First-principles data

Calculations on HfNb3C4 [Pm-3m] with PBEsol, harmonic yield a lowest optical phonon at Γ (negative if imaginary) by PBEsol of 183 cm⁻¹, a highest phonon at Γ without the LO shift by PBEsol of 643 cm⁻¹, a lowest phonon among the waves that double the cell (negative if imaginary) by PBEsol of 79 cm⁻¹, a most imaginary phonon (negative, or 0 if there is none) by PBEsol of 0 cm⁻¹, a top of the phonon spectrum by PBEsol of 725 cm⁻¹ and a mean phonon frequency by PBEsol of 382 cm⁻¹.
Calculations on zinc-blende Ge0.5Si0.5 with PBEsol, harmonic yield a lowest optical phonon at Γ (negative if imaginary) by PBEsol of 406 cm⁻¹, a highest phonon at Γ without the LO shift by PBEsol of 406 cm⁻¹, a lowest phonon among the waves that double the cell (negative if imaginary) by PBEsol of 75 cm⁻¹, a most imaginary phonon (negative, or 0 if there is none) by PBEsol of 0 cm⁻¹, a top of the phonon spectrum by PBEsol of 407 cm⁻¹ and a mean phonon frequency by PBEsol of 256 cm⁻¹. Measurements on Ge0.5Si0.5 (diamond-type random alloy, Fd-3m) find a highest zone-centre phonon of 490 cm⁻¹ (film, 300 K, Raman scattering).
With PBEsol, harmonic, we obtain for tetragonal SrGdBi [I4/mmm, No. 139] a lowest optical phonon at Γ (negative if imaginary) by PBEsol of 52 cm⁻¹, a highest phonon at Γ without the LO shift by PBEsol of 117 cm⁻¹, a lowest phonon among the waves that double the cell (negative if imaginary) by PBEsol of 24 cm⁻¹, a most imaginary phonon (negative, or 0 if there is none) by PBEsol of 0 cm⁻¹, a top of the phonon spectrum by PBEsol of 120 cm⁻¹ and a mean phonon frequency by PBEsol of 81 cm⁻¹.
With PBEsol, harmonic, we obtain for HfZr5N4 [C2/m] a lowest optical phonon at Γ (negative if imaginary) by PBEsol of 132 cm⁻¹, a highest phonon at Γ without the LO shift by PBEsol of 550 cm⁻¹, a lowest phonon among the waves that double the cell (negative if imaginary) by PBEsol of 36 cm⁻¹, a most imaginary phonon (negative, or 0 if there is none) by PBEsol of 0 cm⁻¹, a top of the phonon spectrum by PBEsol of 563 cm⁻¹ and a mean phonon frequency by PBEsol of 304 cm⁻¹.